First-principles data

compound; symmetry; system; method; remark; result; observed
O6 Si2 Ti1; C222; -; HSE; -; calculated lowest direct bandgap 6.048 eV; -
PbCl2 (lead chloride); P63mc; -; rev-vdW-DF2; -; cell volume per atom 30.3 Å³/atom; PbCl2 (Pnma): volume = 25.91 Å³/atom (diffraction)
cubic ReO3; Pm-3m; +1.5% biaxial strain in the (110) plane; TPSS; doubtful; DOS within ~0.2 eV of EF 0.232 states/eV per atom; -
RuO2 (ruthenium oxide); P42/mnm; under uniaxial strain of -0.5% in the [001] direction; GGA-PBE; -; DOS within ~0.2 eV of EF 0.557 states/eV per atom; -
CuSe; Pmmn; -; DFT-LDA; -; cell volume per atom 17.0 Å³/atom; CuSe (P63/mmc): volume = 19.31 Å³/atom (diffraction)
KBiO2; R-3m; -; DFT-LDA; -; electron effective mass m* 0.34 m_e; -
S1 Se1 Zn2; P-4m2; -2.4% (001) biaxial strain; Stillinger-Weber (force field); -; "strain energy 8.297 meV atom⁻¹; average of the two in-plane principal stresses (tension taken as positive) -2.703 GPa"; -
HfO2 (hafnium oxide); P42/nmc; -; PET-OMAD-S (machine-learned potential); -; cell volume per atom 10.9 Å³/atom; HfO2 (P21/c): volume = 11.53 Å³/atom (diffraction)
CaFeO2; P4/mmm; -; GGA-PBEsol; doubtful: it includes the strain energy of another functional's geometry; heat of formation -2.10 eV per atom; -
WMoS4 (tungsten molybdenum sulfide); -; two-dimensional crystal, biaxially strained in plane by -1%; GFN1-xTB (tight binding); without LO-TO splitting; highest phonon wavenumber at q = 0 (without LO–TO splitting) 439 1/cm; -
ZrTiO4 (zirconium titanium oxide); P2/c; -; GGA-PBEsol; -; "lattice parameter a 5.475 Å; lattice parameter b 5.493 Å; unit cell dimension c 5.754 Å; theoretical density 4.409 g/cm^3; mean nearest-neighbour (NN) spacing 1.946 Å; lattice angle β of the conventional cell 117.9 °"; ZrTiO4 (orthorhombic, Pbcn): density = 5.15 g/cm³ (theoretical density from unit cell)
PtPdNi2Ge4; Pm; -; GGA-PBEsol; -; DOS within ~0.2 eV of EF 0.272 states/eV per atom; -
CaPbZr2O6 (calcium lead zirconium oxide); Pmm2; -; GGA-PBE; -; "lattice parameter a 4.096 Å; lattice parameter b 8.231 Å; unit cell dimension c 4.378 Å; theoretical density 5.915 g/cm^3; mean nearest-neighbour (NN) spacing 2.119 Å"; -
VTa2NbN4; P3m1; at 3 GPa; r2SCAN+rVV10; -; DOS within ~0.2 eV of EF 0.303 states/eV per atom; -
Se1 Te1 Zn2; R3m; uniaxial ε_[0001] = +2%, ε⊥ = 0; CHGNet 0.3.0 (machine-learned potential); -; "strain energy 2.215 meV atom⁻¹; uniaxial stress (tension positive) 1.431 GPa"; -
Cd2 Hg2 Se1 Te3; Cm; sheared by +3.38% between the [100] and [010] axes; GGA-PBE; doubtful: the gap is so narrow that the bands may be crossed or inverted; calculated electronic band gap 0.02 eV; -
Mo4SSe5Te2; P3m1; +1.6% biaxial strain in the (0001) plane; PET-OMat-S+D3(BJ) (machine-learned potential); -; "strain energy 6.623 meV atom⁻¹; average of the two in-plane principal stresses (tension taken as positive) 3.175 GPa"; -
Ag-In compound AgIn; P3m1; under uniaxial strain of +0.8% in the [0001] direction; r²SCAN; -; cell volume per atom 21.2 Å³/atom; -
FeB; Pnma; -4.5% uniaxial strain along [100]; MS2; -; "DOS within ~0.2 eV of EF 0.478 states/eV per atom; spin polarization near EF -64.80 %; largest local magnetic moment (spin contribution) 1.142 μ_B"; unstrained FeB (Pnma): ordered moment = 1.1 μB (for Fe, 4 K, magnetisation)
Zn2SnGeO6; R3; -; MACE-MPA-0 (machine-learned potential); -; frequency of the lowest Γ-point optical mode (negative values denote imaginary frequencies) 108.0 1/cm; -
O3 Si1 Zn1; Cm; -; rigid-ion Morse (force field); -; frequency of the lowest Γ-point optical mode (negative values denote imaginary frequencies) -153.4 1/cm; -
Ge3 Hf3 N8; C2; -; GLLB-SC; -; electron effective mass m* 0.55 m_e; -
Ga6 In2 S3 Se5; P3m1; under uniaxial strain of +0.8% in the [11-20] direction; SevenNet-0+D3(BJ) (machine-learned potential); -; "strain energy 0.327 meV atom⁻¹; uniaxial stress (tension positive) 0.525 GPa"; -
trigonal Se; P3221; -; r²SCAN; "doubtful: it relaxed to a cell whose proportions differ from the given one's by over 8%; without LO-TO splitting"; highest phonon wavenumber at q = 0 (without LO–TO splitting) 243 1/cm; highest zone-centre phonon = 237 cm⁻¹ (Raman-active A1 mode)